DFT results

MACE-MPA-0 (machine-learned potential) run on ordered Zr0.5Ti0.5O2 in I-4m2, tetragonal finished: formation energy = -3.33 eV/atom [observed: ZrTiO4 (Pbcn): formation enthalpy = -2024.1 kJ/mol (298 K)]
SevenNet-0 (machine-learned potential) run on PdZn5 in P-62m (remark: doubtful: it relaxed to a cell whose proportions differ from the given one's by over 8%) finished: formation energy = -0.25 eV/atom
PBEsol run on HgZn2In2O6 in R3m, rhombohedral finished: formation energy = -1.24 eV/atom
PBEsol run on BaZrO3 in I4/mcm finished: formation energy = -3.38 eV/atom [observed: BaZrO3 (Pm-3m): formation enthalpy = -1780 kJ/mol (298 K, Barin's thermochemical tables)]
vdW-DF-cx run on MgRh2 in Fd-3m, cubic (remark: doubtful: it includes the strain energy of another functional's geometry) finished: formation energy = -0.20 eV/atom
HSE06 run on HfSeH2 in R3m finished: formation energy = -0.88 eV/atom
BEEF-vdW run on CaYSn2 in Amm2, orthorhombic finished: formation energy = -0.63 eV/atom
BEEF-vdW run on Hg4Se3Te in R3m finished: formation energy = -0.06 eV/atom
HSE06 run on Cu2HgSiSSe3 in Cm, monoclinic finished: formation energy = -0.44 eV/atom
MACE-MPA-0 (machine-learned potential) run on Ta2W3C5 in Amm2, orthorhombic finished: formation energy = -0.19 eV/atom
LDA run on BaPtCu4 in P-6m2 (remark: doubtful: it includes the strain energy of another functional's geometry) finished: formation energy = -0.12 eV/atom
RPA@r2SCAN run on MoCo in Pmma, orthorhombic (remark: doubtful: it includes the strain energy of another functional's geometry) finished: formation energy = 0.11 eV/atom
LDA run on Sc2Pd3Sn2 in R3m, rhombohedral finished: formation energy = -0.91 eV/atom
mBEEF run on ordered Al0.5In0.5Pt in Cmcm, orthorhombic (remark: doubtful: it includes the strain energy of another functional's geometry) finished: formation energy = -0.80 eV/atom
LDA run on CrFe5Ir2N2 in I4/mmm, tetragonal (remark: doubtful: it includes the strain energy of another functional's geometry) finished: formation energy = -0.27 eV/atom
HSE06 run on Ga2SbBi in I-42d, tetragonal (remark: doubtful: it includes the strain energy of another functional's geometry) finished: formation energy = -0.14 eV/atom